First-principles data

Within hybrid DFT (HSE06), Be2PN3 (space group Cmc2_1) is found to have a theoretical bandgap of 6.33 eV.
HfTiMoAg (space group P4mm) was studied in TM, where its formation enthalpy equals -0.08 eV/atom.
antiferroelectric potassium cyanide (+4.5% shear strain between [001] and [100]) was studied in r2SCAN+D3(BJ), where its lowest zone-centre optic mode frequency (negative when imaginary) equals 53.54 cm⁻¹, its average high-frequency dielectric constant equals 2.048 and its mean long-wavelength refractive index equals 1.431. In experiments on unstrained KCN (Fm-3m), the refractive index is 1.41 (single crystal, at 589 nm, 298 K).
Within MACE-MPA-0 (machine-learned potential), AgCuZnGeTe4 (space group I-4) (+0.75% biaxial strain in the (001) plane) is found to have a strain energy of 0.408 meV per atom and an average in-plane normal stress (+ tensile, − compressive) of 0.292 GPa.
GeInSbSe (space group P3m1) was studied in r2SCAN+D3(BJ), where its mass density equals 5.440 g/cm3, its mean nearest-neighbour distance equals 2.632 angstrom, its a equals 4.076 angstrom and its average distance from the In site to its 4 nearest neighbors equals 2.642 angstrom.
Within DFT (r2SCAN), Ca3AlO (space group Pm-3m) (-0.5% uniaxial strain along [110]) (remark: doubtful: the k-mesh, or the interpolation on it, may be too coarse) is found to have a strain energy of 0.168 meV per atom and a uniaxial stress σ (positive in tension) of -0.477 GPa.
Within DD-r2SCANH+SOC, lithium stannate (space group Cmmm) is found to have a theoretical bandgap of 5.62 eV.
Within WC, Sr2HgO3 (space group R-3m) is found to have a volume of 18.6 Å3/atom.
ordered Hf0.5Zr0.5GeO4 (space group I-4) was studied in DFT-PBEsol, where its VRH shear modulus G equals 95.75 GPa, its VRH Young's modulus equals 252.2 GPa, its highest zone-center phonon frequency of the computed cell equals 768.1 cm⁻¹, its ΔE_mix vs. I41/a ZrGeO4 and I41/a HfGeO4 equals 0.361 meV per atom, its Poisson's ratio (Voigt–Reuss–Hill average) equals 0.317 and its polycrystalline longitudinal sound velocity equals 6.999 km/s.
antimony(III) fluoride (space group Cmcm) was studied in r2SCAN+D3(BJ), where its volume equals 14.3 Å3/atom. In experiments on SbF3 (Ama2), the volume is 16.76 Å³/atom (diffraction).
Within PET-OMat-S (machine-learned potential), HfZr2Pd (space group P4/mmm) is found to have a C44 of 64.34 GPa, a Poisson's ratio (Voigt–Reuss–Hill average) of 0.343, a polycrystalline longitudinal sound velocity of 4.198 km/s, a polycrystalline transverse sound velocity of 2.052 km/s and a Debye temperature derived from elastic moduli of 250.4 K.
Within PBEsol on HSE06 bands + spin-orbit coupling, MgZnO2 (space group P4/mmm) (at 5 GPa) is found to have a spherically averaged electron mobility μn (300 K) of 339.8 cm²/Vs, an in-plane (basal) electron mobility at room temperature of 341.3 cm²/Vs and a c-axis component of the electron mobility tensor at room temperature of 336.9 cm²/Vs.
strontium metavanadate (space group C2/m) (on the lattice of BaV2O6) was studied in hybrid DFT (HSE06) (remark: without LO-TO splitting), where its highest phonon wavenumber at q = 0 (without LO–TO splitting) equals 1022 cm⁻¹.
ScGa2AlN4 (space group I-4) was studied in PET-MAD-S 1.6+D3(BJ) (machine-learned potential), where its lowest zone-centre optic mode frequency (negative when imaginary) equals 215.9 cm⁻¹.
Cs2LiBiCl6 (space group Fm-3m) was studied in SevenNet-0+D3(BJ) (machine-learned potential), where its lowest zone-centre optic mode frequency (negative when imaginary) equals 15.07 cm⁻¹.
Within DFT (LDA), Y4Te3Se3S (space group C2) (remark: doubtful) is found to have an orientationally averaged effective hole mass (harmonic average) of 0.342 m_e.